Simulation summary

CO₈Si₃ (space group #81) | r2SCAN+rVV10 | calculated band gap: 6.9 eV
AsGaP₂ (space group #8) | PET-OMat-S+D3(BJ) (machine-learned potential) | bulk modulus: 55 GPa
Al8As3PSb4 (space group I-4m2) | HSE06 (remark: doubtful: it includes the strain energy of another functional's geometry) | energy of mixing from Al2AsSb and Al2PSb in the P-4m2 structure: 1.375 meV/atom
α-germanium monosulfide, atomically thin sheet, 1L | LDA | electron affinity: 3.8 eV [expt.: GeS (Pnma): electron affinity 4.11 eV (photoemission ionisation energy minus band gap)]
CuAl2-type Ta2Ni (space group I4/mcm), Co substituting for Ni, 1 in 8 | PBE | density of states within about 0.4 eV of the Fermi level: 0.908 states/eV per atom
BNaPt₃ (space group #191), neutral V_Na defect (14-fold site), 30 atoms per supercell | rSCAN | density of states within about 0.4 eV of the Fermi level: 0.283 states/eV per atom
CaMg2Sb2, (0001) film, about 8 Å thick | PBEsol | lattice constant a: 4.643 Å | mean distance to the nearest neighbour: 2.855 Å | height between the outermost atoms: 4.993 Å
stishovite (silicon dioxide) (space group #136), (110) surface, 9.0-Å-thick slab | PBE+D3 | electron affinity: 4.3 eV [expt.: SiO2 (amorphous): electron affinity 0.9 eV (300 K, approximate)]
auric oxide (space group #43), (010) surface, 9.7-Å-thick slab | PBE | electron affinity: 6.3 eV
As₄Ga₄In₂PSb (space group #6) | PBE | volume: 26 Å³/atom
ordered Sn₀.₅Ge₀.₅SSe (space group #8), atomically thin sheet, 2 layers thick | HSE06@PBE (remark: doubtful: the step to a band edge, which was taken from another method's bands, may not hold here) | ionization potential: 6.3 eV
BiSbTe₃, neutral Bi_Te defect (next to 3 Bi and 3 Sb) in a sheet, 20 atoms per supercell | PBE (remark: doubtful: the moment doesn't fit the electron count, so bands are partly filled on this k-mesh) | net spin moment of the cell: 0.771 μB | largest spin moment on one atom: 0.116 μB